Q: What does DFT (r2SCAN) give for Rb₂PbGe₂Te₄ in C2/m?
A: The mean atomic volume is 35.6 Å^3/atom.

Task: estimate the rVV10 result for Al₃GaS₄F₄ in P3m1.
Answer: mean atomic volume 19.3 Å^3/atom

Task: estimate the DFT (r2SCAN) result for In2Ga2PAs3 in Cc (P1 order with 58% unlike pairs).
Answer: mean atomic volume 24.9 Å^3/atom

Task: estimate the DFT-PBEsol result for CoAuCuBi₃ in P3̄m1 (-1.6% biaxial strain in the (11-20) plane).
Answer: mean atomic volume 21.0 Å^3/atom

Q: What does r2SCAN+D3(BJ) give for NaNbO3 in Pm-3m (at 8 GPa)?
A: The mean atomic volume is 11.8 Å^3/atom.
In experiments on NaNbO3 (Pm-3m) at ambient pressure, the volume is 12.24 Å³/atom (diffraction).

Q: What does DFT-PBEsol give for SrAuP in P6̄m2?
A: The mean atomic volume is 22.5 Å^3/atom.

Task: estimate the Stillinger-Weber (force field) result for Hg₃Zn₃S₂Se₄ in Cm.
Answer: mean atomic volume 24.4 Å^3/atom

Q: What does DFT (r2SCAN) give for Ga₂RuIr in Fm3̄m?
A: The mean atomic volume is 13.6 Å^3/atom.